r²SCAN+rVV10 gives Al₂TiTe₅ (P2₁/m, monoclinic) a cell volume per atom of 31.5 Å³ per atom.

r²SCAN predicts that Na₂SnOsO₆ (P2₁/c, monoclinic) has a maximum atomic magnetic moment μ_max of 0.90 Bohr magnetons, a spontaneous magnetization of 0.21 T and a magnetic energy difference ΔE = E_other − EFM (lowest-energy other order) of 24 meV per magnetic atom.

r²SCAN gives a Sc₄NbS₈(0001) slab (R-3m, rhombohedral) a specific surface energy of 0.43 J/m2.

r²SCAN+U gives LiCuMg5NiO8 (Immm) a formation energy from the elements of -2.40 eV/atom.

PBEsol+DMFT at 600 K with a fixed double counting, paramagnetic predicts that westerveldite (FeAs) (double counting: fixed, bands: pbesol, kelvin: 600) has a theoretical paramagnetic-phase band gap from dynamical mean-field theory of 0.0 eV, a m*/m_DFT from DMFT of 2.00, an electronic specific heat coefficient γ per formula unit from dynamical mean-field theory of 16.7 mJ/(mol K²), a long-time local moment from DMFT of 0.71 Bohr magnetons and an instantaneous local moment (DFT+DMFT) of 1.85 Bohr magnetons. In experiments on FeAs (Pnma), the band gap is 0 eV (metallic, no gap).

r²SCAN predicts that HfMoRu (Cmmm, orthorhombic) has a cell volume per atom of 16.4 Å³ per atom.

r²SCAN+rVV10 gives a Na₃Cd₄SbS₈(110) slab (P-43m, cubic) an ionisation energy of 5.44 eV.

r²SCAN+U gives Mg₂Ni₂AlRuO₈ (Cmm2, orthorhombic) a calculated density of 4.79 g/cm^3.

r²SCAN+rVV10 gives NaCd₆Al₅As₄S₈ (R3m, rhombohedral) a net magnetic moment μ of 0.00 μ_B/atom.

r²SCAN+rVV10 gives Al₂GeSb₂ (P-42₁m, tetragonal) a formation energy from the elements of -0.16 eV/atom.

r²SCAN gives BaSrI4 (P21/m) a net magnetic moment μ of 0.00 μ_B/atom.

r²SCAN+rVV10 gives ZnPtS₂ (R-3, rhombohedral) a net magnetic moment μ of 0.00 μ_B/atom.

r²SCAN+U gives Cs₂NiCoO₄ (P-1, triclinic) a calculated density of 5.20 g/cm^3 and an E_compound − E_competing phases of 87 meV/atom.

HSE predicts that Bi₃TeI₃F₄ (P3m1, trigonal) has a theoretical minimum direct energy gap of 2.76 eV and a theoretical Eg (with SOC) of 1.60 eV.

HSE gives BO (Pnnm, orthorhombic) a theoretical band gap of 4.09 eV.

r²SCAN predicts that Ta₂Fe₃Cu (P6₃/mmc, hexagonal) has a maximum atomic magnetic moment μ_max of 2.28 Bohr magnetons, a spontaneous magnetization of 0.00 T, a modulus of the electron spin polarization P(EF) of 0.00 % and a magnetic energy difference ΔE = E_other − EFM (lowest-energy other order) of -57.4 meV per magnetic atom.

r²SCAN+rVV10 predicts that SiO2 (R-3m) (no spin) has a theoretical band gap of 5.75 eV. As measured, SiO2 (amorphous, fused silica) has a band gap of 8.9 eV.

r²SCAN+rVV10 gives NbVTe₂ (P2/c, monoclinic) a calculated density of 7.14 g/cm^3, an E_compound − E_competing phases of 163 meV/atom and a cohesion energy of 4.59 eV/atom.

r²SCAN+U gives Fe₃ScO₆ (C2/c, monoclinic) a shear modulus of 65 GPa and a Young's modulus of 172 GPa.

r²SCAN predicts that Ruddlesden-Popper Sr₂HfO₄ (I4/mmm, tetragonal) has a K0 of 133 GPa.

r²SCAN+rVV10 predicts that BiMoS3 (P63mc) has a calculated density of 6.32 g/cm^3, an E_compound − E_competing phases of 282 meV/atom, a cohesion energy of 4.02 eV/atom and a total density of states (TDOS) at EF of 0.31 per eV per atom.

r²SCAN+U gives NaV(SO₄)F₂ (P2₁/m, monoclinic) a net magnetic moment μ of 0.00 μ_B/atom.

r²SCAN predicts that TiTcO4 (P21/c) has a net magnetic moment μ of 0.00 μ_B/atom.

r²SCAN+U gives KMn₃Fe₂O₈(OH)₃ (Cmc2₁, orthorhombic) a calculated density of 4.26 g/cm^3 and an E_compound − E_competing phases of 37 meV/atom.

GGA-PBEsol gives RbLuGeTeO₇ (Ima2, orthorhombic) a net magnetic moment μ of 0.00 μ_B/atom.

r²SCAN+rVV10 gives CoC (Fm-3m) a cell volume per atom of 7.9 Å³ per atom.

r²SCAN predicts that Mn₃Co₂Ge₅ (P3m1, trigonal) (remark: the magnetic order is undecided) has a maximum atomic magnetic moment μ_max of 4.05 Bohr magnetons, a spontaneous magnetization of 0.81 T, a modulus of the electron spin polarization P(EF) of 28 % and a magnetic energy difference ΔE = E_other − EFM (lowest-energy other order) of -13 meV per magnetic atom.

r²SCAN gives Ra₆Bi₂O₁₁ (I-4, tetragonal) a net magnetic moment μ of 0.00 μ_B/atom.

r²SCAN predicts that PrH₃ (P2₁3, cubic) (remark: 4f levels left out) has a theoretical band gap of 0.33 eV.

r²SCAN+rVV10 predicts that Mn₃AgAsTe₂ (Imm2, orthorhombic) has a shear modulus of 17 GPa and a Young's modulus of 42 GPa.

r²SCAN gives MgScNH₂ (P3m1, trigonal) a cell volume per atom of 9.7 Å³ per atom.

r²SCAN predicts that MnFe₅B₃ (P4/mbm, tetragonal) has a maximum atomic magnetic moment μ_max of 2.83 Bohr magnetons, a spontaneous magnetization of 2.01 T, a modulus of the electron spin polarization P(EF) of 38 % and a magnetic energy difference ΔE = E_other − EFM (lowest-energy other order) of 15 meV per magnetic atom.